{"formula": "NiNb2O6", "sg": "Pbcn", "expt.": "volume = 11.16 Å³/atom (diffraction)", "xc": "rVV10", "atomic volume [Å³/atom]": 11.5}
{"formula": "BaFe2Se3", "sg": "#62", "xc": "PBE+D3", "ΔE_f [eV atom⁻¹]": -0.87}